First-principles data

GGA-PBEsol gives a (101) slab of AlRh5 (space group P4/mmm, #123) (t_film = 10.6 Å) a mean density of states in a window of roughly ±0.2 eV centred on EF of 1.244 states/eV per atom.
PBEsol+DMFT gives CrFeP4RhRu (space group Pm, #6) a long-time d-shell moment in the paramagnet (maximum over sites) of 0.496 μ_B, a largest unscreened (instantaneous) d-shell local moment of 1.915 μ_B and a quasiparticle mass renormalization of 1.489.
DFT-LDA predicts that a sheet of In2SeS (space group P63mc) (1 layer) (remark: doubtful) has an ionization energy of 6.40 eV.
HSE predicts that O at the S position (next to 1 Ag, 2 Sc and 1 Zr) in AgS4ScZr (space group Imma, #74) (1 in every 16 substituted) has a calculated largest gap near EF of 1.480 eV and a calculated gap between the highest occupied and lowest unoccupied levels of 1.480 eV.
r²SCAN gives Be at the Ru position in B20 GeRu (space group P213, #198) (25% Be doping) an a of 4.816 Å, an average distance from the impurity site to the 13 nearest atoms of 2.775 Å and a change in average atomic volume of -2.597 %.
Measurements on bulk S2Sn (P-3m1) find a smallest direct gap of 2.88 eV (optical measurement). LDA (VWN) gives an isolated sheet of S2Sn (space group R-3m, #166) (2L) a calculated smallest valence-to-conduction band gap at the same k-point of 1.639 eV.
AM05 predicts that CrGa3Ti4 (space group I4/mmm, #139) has a mean density of states in a window of roughly ±0.2 eV centred on EF of 0.765 states/eV per atom.
r2SCAN+D3(BJ)-ATM predicts that neutral interstitial H in MgSn9Y2 (space group P4/mmm, #123) (24-atom cell, chemical potentials of the pure elements) has a formation enthalpy of 0.70 eV.
r²SCAN predicts that the (100) surface of Fe8Ni (space group I4/mmm) (8.4 Å film) has a work function of 3.71 eV.
MACE-MPA-0 (machine-learned potential) gives Hf3Ni4Si4Ti (space group P-43m, #215) a formation energy of -0.76 eV per atom.
AM05 predicts that S8Ta4V (space group Cm, #8) (remark: doubtful: it includes the strain energy of another functional's geometry) has an excess enthalpy over a mechanical mixture of C2/m V5S8 and C2/m Ta5S8 of 7.630 meV per atom.
GGA-PBEsol predicts that H at the O position in pyrite-type O2Sn (space group Pa-3, #205) (1 in every 16 substituted) has a substitution energy of 4.01 eV.